DFT results

C15 LuRh2 was studied in r²SCAN+rVV10, where its lattice parameter a equals 7.387 Å. Experiment gives LuRh2 (Fd-3m) a = 7.412 Å (C15 Cu2Mg type).

Within DFT (r2SCAN), Heusler Co2FeGe (Fm-3m) is found to have a lattice parameter a of 5.700 Å. Experiment gives Co2FeGe (Fm-3m) a = 5.743 Å.

Within optB86b-vdW, Ca2CuO3 (dicalcium cuprate) (Immm, no. 71) is found to have a longitudinal sound speed c_l of 7.01 km/s, a S-wave velocity V_S of 3.97 km/s and a Θ_D of 557 K. When Ca2CuO3 (Immm) is measured, the Debye temperature is 521 K (single crystal, calorimetric, heat capacity).

Rb3Ta2AsS11 (Cc, no. 9) was studied in RPBE (remark: it relaxed far from the starting structure), where its lattice parameter a equals 14.950 Å, its lattice parameter b equals 14.624 Å, its cell parameter along the c axis equals 10.433 Å and its angle β between lattice vectors a and c equals 97.83 degrees.

Within RPBE, MoOCl2 (molybdenum oxydichloride) (C2/m, no. 12) (remark: it relaxed far from the starting structure) is found to have a lattice parameter a of 16.948 Å, a lattice parameter b of 3.801 Å, a cell parameter along the c axis of 6.646 Å and an angle β between lattice vectors a and c of 111.66 degrees. In experiments on it, a = 12.721, b = 3.755, c = 6.524 Å (monoclinic NbOCl2-type layered, on the paper's own axes).

NaB15 (Imma) was studied in vdW-DF-cx, where its heat of formation equals -0.06 eV/atom.

Ba2BiInS5 (Cmc21) was studied in HSE06+D3, where its calculated VBM–CBM gap equals 2.30 eV. Measurements on it find a band gap of 1.55 eV.

Within revPBE, marcasite ruthenium diphosphide is found to have a lattice parameter a of 5.155 Å, a lattice parameter b of 5.941 Å and a cell parameter along the c axis of 2.912 Å. Measurements on RuP2 (Pnnm) find a = 5.117, b = 5.891, c = 2.871 Å (diffraction, on the paper's own axes).

InGaO3 II was studied in revPBE, where its calculated VBM–CBM gap equals 1.27 eV. Measurements on InGaO3 (β-Ga2O3 type, C2/m) find a band gap of 3.3 eV (approximate).

Sr3Cu2Sc2O5S2 (I4/mmm, no. 139) (single point on the r2SCAN geometry) was studied in GLLB-SC, where its calculated VBM–CBM gap equals 3.78 eV. In the lab, Sr3Cu2Sc2O5S2 (I4/mmm) shows an optical gap of 3.1 eV (polycrystal, direct, bulk sample).

Within DFT-PBEsol, Be3Al2Si6O18 beryl is found to have a compression modulus of 176 GPa. As measured, Be3Al2Si6O18 (P6/mcc) has a bulk modulus of 181.09 GPa (beryl, single crystal, 298 K, adiabatic, sample of density 2.698 g/cm3, Hill average from single-crystal elastic constants, ultrasonic pulse).

brucite Mg(OH)2 (P-3m1) was studied in PBE0, where its elastic stiffness coefficient c33 equals 43.1 GPa, its elastic stiffness coefficient c44 equals 22.0 GPa and its elastic stiffness coefficient c66 equals 58.3 GPa. When it is measured, the C33 is 46.3 GPa (brucite, trigonal, single crystal, 300 K, Brillouin scattering) and the C44 is 21.7 GPa (brucite, trigonal, single crystal, 300 K, Brillouin scattering).

URu2Si2 (I4/mmm, no. 139) was studied in PBE+D3 (remark: the same as without the splitting, since it is a metal in PBE+D3), where its highest phonon frequency as q → 0 including the nonanalytic term equals 470 cm^-1.

baghdadite (Ca3ZrSi2O9) was studied in DFT-PBEsol (remark: of the electrons alone, at long wavelengths), where its index of refraction (n) equals 1.83 and its birefringence magnitude equals 0.0285. Experiment gives it a refractive index of 1.658 (baghdadite, single crystal, at 589 nm, middle principal value, natural, about 11% Ti on Zr site).

gamma-CuTi-type TiAg was studied in HSEsol, where its heat of formation equals -0.06 eV/atom. In the lab, TiAg (P4/nmm) shows a formation enthalpy of -3.199 kJ/mol (powder, direct synthesis calorimetry).

Within r²SCAN0, K2AgIn3Se6 (C2/c, no. 15) is found to have a calculated VBM–CBM gap of 3.05 eV.